DFT results

Compound  Space group  System  measured  Method  Calculated E$_{g}$ (direct) [eV]
PbBr2  P3m1  -  PbBr2 (Pnma): band gap 4.23 eV (from exciton spectrum)  r2SCAN+rVV10  2.883
tetragonal PbIBr (lead bromide iodide)  P4/nmm  -  -  GW (G₀W₀@PBE)  2.597
GaTe (gallium telluride)  -  sheet, under an in-plane biaxial strain of +1.5%  -  r2SCAN  1.935
monoclinic GeSiO$_{4}$  P2  uniaxial [001] strain of -1.5%  -  r2SCAN  5.145
AlN (aluminum nitride)  -  biaxially strained by +1.6% in the (10-10) plane  unstrained AlN (wurtzite, P63mc): band gap 6.28 eV (300 K)  HSE06  5.401
trigonal SiGe  P3m1  uniaxial ε_[0001] = +1.5%, ε$_{⊥}$ = 0  -  HSE06@PBE  1.098
NaLiTaNbO6  R3  +1.5% biaxial strain in the (0001) plane  -  HSE06@PBE  5.006
tetragonal GeSi$_{5}$N$_{8}$  I-4  biaxially strained by +2% in the (110) plane  -  HSE06@PBE  5.041
rhombohedral Mg$_{2}$CdHg$_{3}$O$_{6}$  R3  biaxially strained by -1% in the (0001) plane  -  HSE06+D3(BJ)  0.755
hexagonal W$_{3}$MoS$_{8}$  P-6m2  uniaxial ε_[0001] = +2.4%, ε$_{⊥}$ = 0  Mo0.25W0.75S2 (alloy, P63/mmc): band gap 2.27 eV (1 layer, 300 K, scanning tunnelling spectroscopy)  B3LYP  2.514
In2Al3P3As2  R3m  +2.4% biaxial strain in the (0001) plane  -  RPBE  1.065
monoclinic Ba$_{2}$LaTaO$_{6}$  C2/m  biaxially strained by -1% in the (001) plane  -  PBEsol0  5.915
monoclinic HfGe$_{2}$Si$_{3}$N$_{8}$  C2  -3% biaxial (001) strain at constant perpendicular cell length  -  PBEsol  1.865
Janus SnSSe  P3m1  +1.5% biaxial strain in the (0001) plane  -  HSE06@PBE  1.571
orthorhombic TiHfO$_{4}$  Cmmm  at the lattice parameters of GeHfO$_{4}$  -  HSE06  3.824
tetragonal Ba$_{3}$HfZr$_{2}$O$_{9}$  P4/mmm  -  -  HSE06@PBE  5.293
Co3O4  Fd-3m  +1.6% biaxial strain in the (111) plane  -  PBEsol  0.186
Sn2Ge3Si3  Cm  +2% uniaxial strain along [100]  -  HSE06@PBE  0.757
hexagonal InAlO$_{3}$  P6$_{3}$/mmc  uniaxial [0001] strain of +1%  -  LDA  2.576
monoclinic Sc$_{2}$Al$_{3}$BN$_{6}$  Cm  -  -  r2SCAN  3.456
ilmenite-type ZnSnO3  R-3  +2% biaxial strain in the (0001) plane  unstrained ZnSnO3 (R-3): optical gap 3.7 eV (at an unstated temperature, by optical absorption)  HSE06  3.096
monoclinic Ga$_{6}$AlAs$_{6}$Sb  Cm  biaxially strained by +1.6% in the (001) plane  -  HSE06@PBE  0.837
rhombohedral Zn$_{2}$SeTe  R3m  -  ZnSe0.5Te0.5 (alloy, F-43m): band gap 2.3 eV  PBEsol  0.505
CsGaS2-mC16  C2/c  -1% uniaxial strain along [010]  -  PBE+D4  3.132
rhombohedral Li$_{8}$SnO$_{6}$ (octalithium stannate)  R-3  -  -  HSE06@PBE  5.821
hexagonal SiGe$_{3}$  P-6m2  -  -  SCAN  0.500
paraelectric lithium niobate  -  -  LiNbO3 (R3c): smallest direct gap 3.8 eV (single crystal, optical absorption)  revTPSS  2.750
cubic CsI (cesium iodide)  Pm-3m  at the lattice parameters of CsBr  unstrained CsI (Pm-3m): band gap 6.1 eV (300 K, Tl-activated scintillator)  GW (G₀W₀@PBE)  5.764
orthorhombic Cd$_{2}$SnZnO$_{4}$  Amm2  under 6 GPa pressure  -  r2SCAN+rVV10  1.919
monoclinic SbTaBr$_{8}$  P2/m  -  -  PBE0@PBE  1.886
4H-silicon carbide  -  biaxially strained by +3% in the (0001) plane  unstrained SiC (3C, F-43m): smallest direct gap 6.0 eV (298 K)  GW (G₀W₀@PBEsol)  4.106
ScIn2AlO6  Cm  on the lattice of ScGa2AlO6  -  PBE  2.814